| formula | symmetry | method | m_spin(Cu) [μ_B] | experiment |
|---|---|---|---|---|
| triclinic CuWO4 | P-1, no. 2 | revPBE+D3 | 0.57 | ordered moment 0.67 μB (triclinic cuproscheelite, for Cu) |